formula, symmetry, case, experiment, theory, remark, result
ordoñezite (ZnSb2O6), -, -, volume = 11.19 Å³/atom (diffraction), r2SCAN+D4, -, volume 11.2 Å^3/atom
ilmenite (FeTiO3), -, structure from r2SCAN with a Hubbard U correction, "ordered moment = 4 μB (ilmenite, for Fe)", r2SCAN with its own U and V, -, spin moment per Fe atom 3.46 μ_B
Be2C, Fm-3m, on the r2SCAN structure, "cohesive energy = 5.12 eV per atom (cubic, atomization energy from thermochemical data at 298 K)", AFQMC, -, cohesive energy 5.18 eV/atom
seligmannite PbCuAsS3, -, r²SCAN-relaxed geometry, band gap = 1.33 eV (295 K), DFT-HSE06, -, calculated bandgap energy 1.72 eV
Sm2Mn3Sb4S12, C2/m, -, -, vdW-DF3-opt2, 4f moments left out, spin moment per Mn atom 3.99 μ_B
CaAlSiN3, Cc, -, -, DFT-r2SCAN, -, volume 11.7 Å^3/atom
perovskite YTiO3, Pnma, -, "highest zone-centre phonon = 650 cm⁻¹ (single crystal, 80 K, polarized Raman scattering)", HSE06+D3, without LO-TO splitting, highest phonon wavenumber at q = 0 (without LO–TO splitting) 698 1/cm
CsSCN, Pnma, -, "formation enthalpy = -50 kcal/mol (298 K, thiocyanate)", B3LYP, it relaxed far from the starting structure, ΔE_f -0.54 eV/atom
wurtzite CuH, -, -, -, revTPSS, -, elastic constant C33 169 GPa; elastic constant C44 32.7 GPa; elastic constant C66 30.5 GPa
spinel MnFe2O4, Fd-3m, -, "a = 8.499 Å (jacobsite, spinel, 298 K, X-ray diffraction)", DFT-r2SCAN, -, a-axis lattice constant 8.459 Å
C, Fd-3m, -, "shear modulus = 536 GPa (diamond, isotropic-solid value), Young's modulus = 1200 GPa (diamond, approximate value), Poisson's ratio = 0.07 (diamond, 298 K), C11 = 1076 GPa (diamond, single crystal, 293 K, ultrasonic), C12 = 125 GPa (cubic, single crystal)", RPBE, -, isotropic shear modulus 507 GPa; isotropic modulus of elasticity E 1084 GPa; Poisson's ratio of a randomly oriented polycrystal 0.0689; elastic constant C11 1027 GPa; elastic constant C12 115 GPa; elastic constant C13 115 GPa
rock-salt CsH, Fm-3m, on the r2SCAN+rVV10 structure, bulk modulus = 8.1 GPa (Equation of state fit to V(P) over 0-0.8 GPa), RPA, -, bulk modulus K 11 GPa
Fe2P-type Pd2Ge, -, -, -, MS2, -, ΔE_f -0.60 eV/atom
Heusler LiPd2Ge, Fm-3m, -, -, DFT-r2SCAN, -, volume 13.7 Å^3/atom
L12 ScRh3, -, -, a = 3.9 Å (diffraction), vdW-DF2, -, a-axis lattice constant 4.030 Å
β-pyrochlore KOs2O6, -, -, volume = 14.25 Å³/atom (diffraction), RPBE, -, volume 15.0 Å^3/atom
HgIn2Te4, I-42m, -, "a = 6.186, c = 12.37 Å (defect stannite)", r2SCAN0, -, a-axis lattice constant 6.235 Å; lattice parameter c 12.778 Å
chalcopyrite CuGaTe2, -, -, -, PBE+D3, -, elastic constant C33 75.8 GPa; elastic constant C44 34.6 GPa; elastic constant C66 35.2 GPa
Tl4Nb2S11, P-1, at the r2SCAN+rVV10 geometry, -, evGW0, -, calculated smallest direct gap 2.28 eV
InBr3, C2/m, -, -, HSE06+D3, -, calculated bandgap energy 3.77 eV
KEuSiS4, P21, -, band gap = 1.72 eV, rVV10, -, calculated bandgap energy 0.00 eV
MoSi2-type Hf2Cu, I4/mmm, -, volume = 18.64 Å³/atom (diffraction), vdW-DF2, -, volume 19.9 Å^3/atom
NaSb, P2_1/c, -, "formation enthalpy = -62.75 kJ/mol (298.15 K, National Bureau of Standards selected value)", HSE06+D3, -, ΔE_f -0.40 eV/atom
Rb2Cu2TiS4, P4_2/mcm, -, "a = 5.605, c = 13.154 Å (153 K, diffraction)", vdW-DF-cx, -, a-axis lattice constant 5.544 Å; lattice parameter c 13.108 Å